Calculated properties

rock-salt lanthanum arsenide (001), 15.3 Å film by r2SCAN => ionization potential 3.83 eV
D023 zirconium trialuminide [I4/mmm], neutral Al vacancy (site 2 of 3), 40-atom cell, Al-rich by r2SCAN => formation energy 2.51 eV
FeCoPtNi (110) [Pmm2], 6.3 Å film by PBEsol => surface energy 2.11 J/m2
InGa$_{2}$Sb$_{3}$ [I$\bar{4}$m2] by PBEsol => formation energy -0.09 eV/atom
Al$_{6}$Sb$_{5}$As [Pm], neutral As on the Al site (site 2 of 6), 24-atom cell by PBEsol => mean outward shift of the defect site's first shell of neighbours 0.100 Å, largest shift of a host atom 0.137 Å
wurtzite aluminum antimonide (11$\bar{2}$0), 10.9 Å film by PBE+D2 => electron affinity 3.86 eV [measured: AlSb (zincblende, F-43m): electron affinity = 3.6 eV (300 K)]
WMo$_{6}$ (110) [C2/m], 8.7 Å film by WC => density of states within about 0.2 eV of the Fermi level 0.941 states/eV per atom
AlCu [P2$_{1}$/m] by PBEsol => shortest distance between two atoms 2.501 Å
TiTaSi$_{4}$ [C2], Sn-on-Ta substitution, 1 in 5 by PBEsol => lattice constant a 3.569 Å, lattice constant b 13.83 Å, lattice constant c 3.588 Å, mean distance from the doped site to its 10 nearest neighbours 2.805 Å, change in volume per atom 3.447 %
Ti$_{3}$SnS$_{8}$ [P$\bar{3}$m1] by r²SCAN+rVV10 => calculated band gap 0.00 eV
Sc3CoC4 [Immm], (100) surface, 3.4 Å film by SevenNet-0 (machine-learned potential) => surface energy 1.53 J/m2
indium monotelluride (InTe) [P6$_{3}$/mmc], 2D sheet, 3 layers by LDA (VWN) => calculated band gap 0.56 eV [measured: InTe (P63/mmc): band gap = 1.8 eV (film, 2 layers, scanning tunnelling spectroscopy)]
WTeS [C2/m] by PBE+D3(BJ) => volume 21.1 Å³/atom
In$_{2}$AlPSb$_{2}$ (010) [Imm2], 4.4 Å film by PBE => ionization potential 4.52 eV
Au$_{2}$Cu$_{2}$InSn$_{3}$ [P3m1] by revPBE+D3(BJ) (remark: doubtful: it includes the strain energy of another functional's geometry) => formation energy -0.07 eV/atom
barium yttrium tantalate (Ba$_{2}$YTaO$_{6}$) [Fm$\bar{3}$m], (110) surface plane, 8.9 Å film by SevenNet-l3i5 (machine-learned potential) => surface energy 1.22 J/m2
lithium fluoride (LiF), (001) surface plane, 9.8 Å film by HSE06+D3(BJ) => calculated band gap 8.44 eV [measured: bulk LiF (Fm-3m): band gap = 13.6 eV (direct)]
Na$_{2}$LiGaAs$_{2}$ (110) [Cmce], 4.6 Å film by MACE-MPA-0+D3(BJ) (machine-learned potential) => surface energy 0.77 J/m2
rock-salt MgS [Fm-3m], (001) surface, 10.4 Å film by LDA => electron affinity 3.21 eV
Ta$_{4}$NbVC$_{4}$ [C2/m], Zr-on-Ta substitution (site 1 of 2), 12.5% Zr by PBE => density of states within about 0.4 eV of the Fermi level 0.342 states/eV per atom
fluorite-type cobalt disilicide (110) [Fm$\bar{3}$m], 9.4 Å film by rSCAN (remark: doubtful: it includes the strain energy of another functional's geometry) => surface energy 1.91 J/m2
WMoSi$_{4}$ [Imma], Ge-on-Si substitution (next to 3 Mo, 5 Si and 2 W), 1 in 24 by PBEsol => density of states within about 0.4 eV of the Fermi level 0.128 states/eV per atom
NbW (010) [Cmmm], 20.5 Å film by PBE => work function 4.59 eV
CSi$_{5}$ [P$\bar{6}$m2], neutral Si on the C site, 36-atom cell by PBEsol => density of states within about 0.4 eV of the Fermi level 0.148 states/eV per atom
InGaN$_{2}$ (11$\bar{2}$0) [P3m1], 5.0 Å film by HSE06@PBE => electron affinity 4.49 eV
germanium (Ge), (111) surface plane, 19.5 Å film, hydrogen-capped by PET-OMat-S (machine-learned potential) => surface energy relative to the bulk and H2 molecules 0.215 J/m²
Nb$_{5}$Ge$_{3}$ [Fmmm], neutral Nb vacancy (4-fold site), 32-atom cell by LDA => mean outward shift of the defect site's first shell of neighbours -0.219 Å, largest shift of a host atom 0.220 Å
InGaSSe [P$\bar{6}$m2], neutral S vacancy, 32-atom cell, from the pure elements by PBE+D3(BJ) (remark: doubtful) => formation energy 3.35 eV
InAlO3 [R3c] by LDA => lowest optical phonon at the zone centre (negative if imaginary) 150.0 cm⁻¹, mean electronic relative permittivity 4.132
V$_{2}$HfSi (110) [Fm$\bar{3}$m], 8.6 Å film by PBE (remark: doubtful: it includes the strain energy of another functional's geometry) => surface energy 1.58 J/m2
SnC [P63mc], neutral Sn vacancy (site 2 of 2), 32-atom cell by revPBE+D3(BJ) (remark: doubtful) => net spin moment of the cell 0.013 μB
RuRh$_{2}$CoAl$_{4}$ [P4mm] by PET-OMat-S (machine-learned potential) => formation energy -0.86 eV/atom